Computed values

| Crystal | Symmetry | Case | Method | Cell volume per atom [Å^3/atom] | expt. |
|---|---|---|---|---|---|
| FeNbF6 | Fm-3m | +0.5% biaxial strain in the (001) plane | GGA-PBEsol | 16.1 | unstrained FeNbF6 (R-3): volume = 14.85 Å³/atom (diffraction) |
| SrIrNiZn | R3m | - | GGA-PBEsol | 19.8 | - |